Simulation summary

Task: estimate the DFT (PBEsol) result for magnesium silicon nitride (MgSiN$_2$) (space group R3m).
Answer: bulk modulus 159 GPa
Experimentally, MgSiN2 (Pna21) has a bulk modulus of 184 GPa (powder).